DFT results

## CdCl2-type manganese chloride
r2SCAN+U+rVV10 results
mean atomic volume: 23 Å^3/atom

## AlB2-type HfB2 in P6/mmm
DFT-r2SCAN results
mean atomic volume: 10 Å^3/atom
experimental value: volume = 9.90 Å³/atom (diffraction)

## HfZr5N8 in P21/m
DFT-r2SCAN results
mean atomic volume: 12 Å^3/atom

## Cs3Rb6Tl3Re12Te29Se in R3
r2SCAN+rVV10 results
mean atomic volume: 36 Å^3/atom